CrMoRu6Al4 in Amm2 / DFT-r2SCAN / atomic volume 13.5 A^3/atom
MnCo3 in R-3m / DFT-PBEsol (remark: doubtful) / atomic volume 10.2 A^3/atom
BaSrRu2O6 in Imm2 / DFT-PBEsol / atomic volume 12.3 A^3/atom
indium oxide in C2/m / DFT-r2SCAN / atomic volume 12.3 A^3/atom; vs experiment: In2O3 (R-3c): volume 12.61 Å³/atom (diffraction)
Rb2KAs in P6_3/mmc / DFT-PBEsol / atomic volume 39.6 A^3/atom
Pt4Ni3Pd3Cu2 in I4/mmm / HISS (remark: doubtful) / atomic volume 13.9 A^3/atom
TaRh2Al in P4/mmm / r²SCAN+SOC / atomic volume 14.4 A^3/atom
RbNpCuS3 in Cmcm / MACE-MPA-0 (machine-learned potential) / atomic volume 25.6 A^3/atom; vs experiment: volume 24.26 Å³/atom (100 K, diffraction)
BaNiO3 in P63mc / MACE-MPA-0 (machine-learned potential) / atomic volume 13.7 A^3/atom; vs experiment: volume 13.20 Å³/atom (diffraction)
Nb4W2SiGe3 in Amm2 / MACE-MPA-0 (machine-learned potential) / atomic volume 15.8 A^3/atom
FeNiGa6 in Pmn2_1 / MACE-MPA-0 (machine-learned potential) / atomic volume 16.1 A^3/atom
K2HfH6 in P-62m / DFT-PBEsol / atomic volume 12.2 A^3/atom
TaNbPt6 in Pmm2 / DFT-r2SCAN / atomic volume 15.6 A^3/atom
half-Heusler YbPdBi / r²SCAN+SOC / atomic volume 25.0 A^3/atom
Cs2HfBr2Cl3I in Fmm2 / DFT-HSE06 / atomic volume 38.2 A^3/atom
VIr2Se6 in C2/m / DFT-r2SCAN / atomic volume 19.7 A^3/atom
NbAg3 in Fm-3m / DFT (LDA) / atomic volume 16.4 A^3/atom
BaAu2SnSe4 in I222 / DFT-PBEsol / atomic volume 28.1 A^3/atom
HfRhPtIn in I-4m2 / MACE-MPA-0 (machine-learned potential) / atomic volume 17.3 A^3/atom
ordered GaAs0.4Sb0.6 in Cm / DFT-r2SCAN / atomic volume 26.3 A^3/atom
ZrS2I2 in P-1 / HSE06+D3 / atomic volume 31.8 A^3/atom
Sc2SiTe in R-3m / DFT-r2SCAN / atomic volume 23.2 A^3/atom
Zr2TaSi2 in P4/mbm / DFT (LDA) / atomic volume 16.9 A^3/atom
In3Au2SbP4 in Cm / DFT-PBEsol / atomic volume 20.2 A^3/atom
In2Al3As4Sb in Imm2 / PET-OMat-S+D3(BJ) (machine-learned potential) / atomic volume 26.2 A^3/atom
rhombohedral barium cerate / DFT-PBEsol / atomic volume 16.8 A^3/atom; vs experiment: volume 17.32 Å³/atom (diffraction)
SrIrSi in P4/nmm / DFT-r2SCAN / atomic volume 24.6 A^3/atom
cubic perovskite CsCdBr3 in Pm-3m / PET-OMAD-S (machine-learned potential) / atomic volume 33.0 A^3/atom; vs experiment: volume 30.28 Å³/atom (diffraction)
cesium iodate in Pmn2_1 / SevenNet-0 (machine-learned potential) / atomic volume 21.8 A^3/atom; vs experiment: CsIO3 (R3m): volume 20.37 Å³/atom (296 K, diffraction)
Ta5Cu4Ge4 in I4/m / DFT-PBEsol / atomic volume 14.6 A^3/atom
RbCaSb in P4/nmm / DFT-HSE06 / atomic volume 41.3 A^3/atom
WTiSiGe3 in C2 / DFT-PBEsol / atomic volume 14.8 A^3/atom